compound	space group	system	theory	remark	result	experimental value
Li10C19PO20	Cm	-	DFT (PBEsol)	doubtful	calculated maximum bandgap in the neighbourhood of the Fermi energy 0.942 eV	-
In3Ga5Se6S2	P3m1	-	TASK	-	calculated maximum bandgap in the neighbourhood of the Fermi energy 1.544 eV; calculated HOMO-LUMO gap 1.544 eV	-
monazite-type LaAsO4	P21/c	neutral O vacancy (site 4 of 4), 24-atom cell	GW (G0W0 from r²SCAN)	doubtful: a single step from semilocal orbitals may not be sound here	calculated maximum bandgap in the neighbourhood of the Fermi energy 6.940 eV; calculated HOMO-LUMO gap 6.940 eV	-
SbTaO4	Pnna	N_{O} (2-fold site), 3.12% N	hybrid DFT (HSE06)	-	calculated maximum bandgap in the neighbourhood of the Fermi energy 2.026 eV; calculated HOMO-LUMO gap 2.026 eV; net μ_spin per cell 1 Bohr magnetons; largest atomic spin magnetic moment 0.713 Bohr magnetons	undoped SbTaO4 (Pna21): band gap = 3.7 eV (powder, diffuse reflectance)
Ba4N2FBr	R-3m	-	r²SCAN+D3(BJ)	-	calculated maximum bandgap in the neighbourhood of the Fermi energy 1.215 eV; calculated HOMO-LUMO gap 1.215 eV	-
Cd2Mg2S3Se	Cmmm	neutral Cd_{Mg}, 32-atom cell	DD-RSH-CAM	-	calculated maximum bandgap in the neighbourhood of the Fermi energy 1.403 eV; calculated HOMO-LUMO gap 1.403 eV	-
GaSe	P-6m2	Bi substituting for Ga (site 1 of 2), 1 in 16	rev-vdW-DF2	-	calculated maximum bandgap in the neighbourhood of the Fermi energy 0.645 eV; calculated HOMO-LUMO gap 0.645 eV	undoped GaSe (P-6m2): band gap = 2.0 eV (300 K)
Rb2NiBr5	I4mm	-	hybrid DFT (HSE06)	doubtful	calculated maximum bandgap in the neighbourhood of the Fermi energy 1.082 eV	-
ordered Mg0.75Hg0.25Se	Pmn2_1	Cd_{Hg}, 1 in 4	DFT (PBEsol)	-	calculated maximum bandgap in the neighbourhood of the Fermi energy 1.649 eV; calculated HOMO-LUMO gap 1.649 eV	-
Sb2OSSe	C2/m	neutral V_{S}, 30-atom cell	DFT (LDA)	-	calculated maximum bandgap in the neighbourhood of the Fermi energy 0.697 eV; calculated HOMO-LUMO gap 0.697 eV	-
MoW3Se3Te5	Cm	-	M06-SX	-	calculated maximum bandgap in the neighbourhood of the Fermi energy 1.341 eV; calculated HOMO-LUMO gap 1.341 eV	-
GaAuTe2	P1	neutral V_{Te} (site 4 of 4), 32-atom cell	HSE06+D3(BJ)	-	calculated maximum bandgap in the neighbourhood of the Fermi energy 0.667 eV; calculated HOMO-LUMO gap 0.667 eV	-
BiTa3K4O12	Im-3m	-	evGW@r²SCAN	-	calculated maximum bandgap in the neighbourhood of the Fermi energy 2.735 eV; calculated HOMO-LUMO gap 2.735 eV	-
Zn3CdS3Te	R3m	neutral Te_{Zn}, 32-atom cell	DD-r²SCANH	-	calculated maximum bandgap in the neighbourhood of the Fermi energy 1.817 eV; calculated HOMO-LUMO gap 1.817 eV	-
Pt3Se4Te2	-	atomically thin sheet	DFT (LDA)	-	calculated maximum bandgap in the neighbourhood of the Fermi energy 0.988 eV; calculated HOMO-LUMO gap 0.988 eV	-
zinc-blende ZnS	F-43m	-	DD-RSH-CAM	-	calculated maximum bandgap in the neighbourhood of the Fermi energy 4.073 eV; calculated HOMO-LUMO gap 4.073 eV	band gap = 3.68 eV (cubic, 298 K)